Computed values

compound & symmetry & system & theory & calculated direct band gap [eV] & experiment \\
\hline
In5P3Sb2 & I-4m2, #119 & (100) facet, 8.7 Å thick layer & r²SCAN & 0.933 & - \\
MgZnSe2 & P63mc, #186 & (10-10) facet, 3.6 Å thick layer & HSE06@PBE & 3.410 & - \\
GeSi2 & C2/m, #12 & - & HSE06 & 1.696 & - \\
wurtzite gallium nitride & P63mc, #186 & (10-10) facet, 13.9 Å thick layer & HSE06@PBE & 2.681 & bulk GaN (wurtzite, P63mc): band gap 3.42 eV (300 K) \\
GeSi2N4 & P21/m, #11 & (010) facet, 7.4 Å thick layer & HSE06 & 2.191 & - \\
SnSiO4 & Cmmm, #65 & - & HSE06 & 3.976 & - \\
NaNbO3 & R3c & (11-20) surface, 10.8 Å film & PBE & 2.617 & bulk NaNbO3 (Pbcm): smallest direct gap 4.45 eV (295 K, spectroscopic ellipsometry) \\
wurtzite zinc oxide & P63mc, #186 & (10-10) facet, 8.4 Å thick layer & HSE06@PBE & 2.694 & bulk ZnO (wurtzite, P63mc): band gap 3.2 eV \\